DFT results

[DFT-LDA] ordered Ge0.5Si0.5C [No. 187]: lowest optical phonon at the zone centre (negative if imaginary) = 47.67 cm⁻¹
[PBE+D3(BJ)] InLiO2 [No. 129], under biaxial strain of +1.5% in the (001) plane: lowest optical phonon at the zone centre (negative if imaginary) = 39.25 cm⁻¹, mean electronic relative permittivity = 4.613
[SevenNet-0 (machine-learned potential)] SnAl2Ga2O8 [No. 12]: lowest optical phonon at the zone centre (negative if imaginary) = 103.6 cm⁻¹
[PET-OMAD-S (machine-learned potential)] CdZnSSe [P3m1], +1.2% uniaxial strain along [0001]: lowest optical phonon at the zone centre (negative if imaginary) = 46.92 cm⁻¹
[AM05] wurtzite CdSe: lowest optical phonon at the zone centre (negative if imaginary) = 33.68 cm⁻¹
[MACE-MPA-0 (machine-learned potential)] AlLuO3 [No. 155]: lowest optical phonon at the zone centre (negative if imaginary) = 148.4 cm⁻¹
[MACE-MPA-0 (machine-learned potential)] Cd3Nb2P4 [No. 215]: lowest optical phonon at the zone centre (negative if imaginary) = 22.91 cm⁻¹
[DFT (PBEsol)] perovskite KZnF3 [Pm-3m], -2% uniaxial strain along [001]: lowest optical phonon at the zone centre (negative if imaginary) = 121.3 cm⁻¹, mean electronic relative permittivity = 2.406, long-wavelength refractive index (mean over directions) = 1.551, birefringence (extraordinary less ordinary index) = -0.002 [measured: unstrained KZnF3 (Pm-3m): electronic permittivity = 2.17 (single crystal, infrared reflectivity at room temperature), refractive index = 1.53 (at 589 nm)]